RbGeI3 (space group P212121)
functional: r2SCAN+rVV10
volume: 38.2 Å³/atom
experiment: RbGeI3 (Pm-3m): volume 43.07 Å³/atom (diffraction)

hexagonal LiMgSb (space group P63mc)
functional: DFT-r2SCAN
net magnetic moment: 0.00 μB/atom

monoclinic Ba3ZrO5 (space group C2/c)
functional: DFT-r2SCAN
formation energy: -3.19 eV/atom

monoclinic Ba8CaTe3O18 (space group P21/c)
functional: DFT-r2SCAN
net magnetic moment: 0.00 μB/atom

hexagonal Zr6ReTe2 (space group P-62m)
functional: DFT-r2SCAN
net magnetic moment: 0.00 μB/atom

cubic TiCuSb (space group F-43m)
functional: r2SCAN+rVV10
calculated band gap: 0.00 eV

triclinic CdGe2O5 (space group P-1)
functional: DFT-r2SCAN
density: 6.24 g/cm³
energy above competing phases: 7 meV/atom
cohesive energy: 4.58 eV/atom

CaBePH (space group P3m1)
functional: a calculation of effective masses (r2SCAN on HSE06's structure, without spin-orbit coupling)
hole mass in the lightest direction: 0.44 mₑ
hole mass in the heaviest direction: 0.55 mₑ
holes' distance to the next band at their edge: 0.75 eV
electrons' least distance to the next band, among the states near their edge: 1.79 eV
holes' least distance to the next band, among the states near their edge: 0.68 eV

orthorhombic SrSnGeSe4 (space group Ama2)
functional: r2SCAN+rVV10
formation energy: -0.93 eV/atom

monoclinic Zn(OH)2 (zinc dihydroxide) (space group P21)
functional: rev-vdW-DF2, at 0 K, by one route
spontaneous polarisation: 4.7 μC/cm²

rhombohedral Na3HO (space group R-3m)
functional: rev-vdW-DF2
formation energy: -0.87 eV/atom

cubic ScMgAuZn (space group F-43m)
functional: DFT-r2SCAN
density: 7.70 g/cm³
energy above competing phases: -4 meV/atom
cohesive energy: 3.23 eV/atom
states at Fermi level: 0.52 per eV per atom